Calculated properties

compound & symmetry & system & measured & method & average volume per atom [Å3/atom] \\
\hline
ω-zirconium & - & - & Zr (Im-3m): volume 23.72 Å³/atom (diffraction) & GGA-PBE & 23 \\
CaZn2P2 & P-3m1 & -2% uniaxial strain along [0001] & unstrained CaZn2P2 (P-3m1): volume 19.31 Å³/atom (diffraction) & RPBE+D3 & 19 \\
Tc (technetium) & Fm-3m, No. 225 & - & Tc (P63/mmc): volume 14.30 Å³/atom (diffraction) & PET-OMAD-S (machine-learned potential) & 14 \\
L12 Au3Ag & Pm-3m & - & - & PET-MAD-S 1.6 (machine-learned potential) & 18 \\
cubic sodium selenoantimonate & I-43m, No. 217 & +0.5% isotropic strain within the (001) plane & unstrained Na3SbSe4 (I-43m): volume 26.38 Å³/atom (diffraction) & rSCAN & 26 \\
zinc-blende ZnSe & F-43m & at 2 GPa & ZnSe (F-43m) at ambient pressure: volume 22.55 Å³/atom (diffraction) & PET-MAD-S 1.6 (machine-learned potential) & 22 \\
sphalerite-type cadmium telluride & - & +2.25% isotropic strain within the (111) plane & unstrained CdTe (F-43m): volume 34.01 Å³/atom (diffraction) & r²SCAN+D3(BJ) & 36 \\
GaGeLi & P6_3mc, No. 186 & - & volume 17.07 Å³/atom (diffraction) & r²SCAN & 17 \\
double perovskite Ba2MoO6Zn & - & - & - & PET-OMAD-S (machine-learned potential) & 13 \\
δ-titanium dihydride & - & pressurized to 3 GPa & TiH2 (Fm-3m) at ambient pressure: volume 7.42 Å³/atom (diffraction) & MACE-MPA-0 (machine-learned potential) & 7 \\
rocksalt hafnium monocarbide & - & - & - & LDA & 12 \\
ferroselite (iron diselenide) & - & [001] axis strained uniaxially by +2% & unstrained FeSe2 (Pnnm): volume 16.48 Å³/atom (50 K, diffraction) & LDA & 16 \\